First-principles data

Sn₄PdK₄ in P4₂/nmc, no. 137 by DFT-PBE → net magnetic moment μ 0.0 μB per atom
RbMnF4 in I4/mcm by DFT-PBE → ΔEf -2.6 eV per atom
ThCoI₆ in C2, no. 5 by r2SCAN+U+rVV10 → net magnetic moment μ 0.0 μB per atom
Th₅Li₂Sb₄O₆ in P4mm, no. 99 by DFT-r2SCAN → theoretical density 8.42 g/cm3, energy relative to competing phases 45 meV per atom, cohesive energy Ec 6.15 eV per atom, DOS at the Fermi level 0.04 per eV per atom
Ba3FeNb2O9 in P-3m1 by r2SCAN+U → theoretical density 6.37 g/cm3, energy relative to competing phases -26 meV per atom
NiCoAs in P4/nmm, no. 129, non-spin-polarized by DFT-r2SCAN → average volume per atom 12 Å^3/atom
CuHfGe in P6̄2m, no. 189 by DFT-r2SCAN → average volume per atom 16 Å^3/atom
Cu2AlBS4 in Pc by DFT-HSE06 → theoretical band-gap energy 3.3 eV
BiAuLi₂ in P6₃/mmc, no. 194 by DFT-r2SCAN → average volume per atom 22 Å^3/atom [experimental value: BiAuLi2 (F-43m): volume = 18.38 Å³/atom (diffraction)]
InTl₂NaF₆ in Fm3̄m, no. 225 by DFT-r2SCAN → ΔEf -2.5 eV per atom
Ga₆Hg₃S₁₁ in P1, no. 1 by DFT-PBEsol → theoretical density 5.06 g/cm3
LiB₃C in P4/mbm, no. 127 by DFT-r2SCAN → rigidity modulus 64 GPa, E-modulus 171 GPa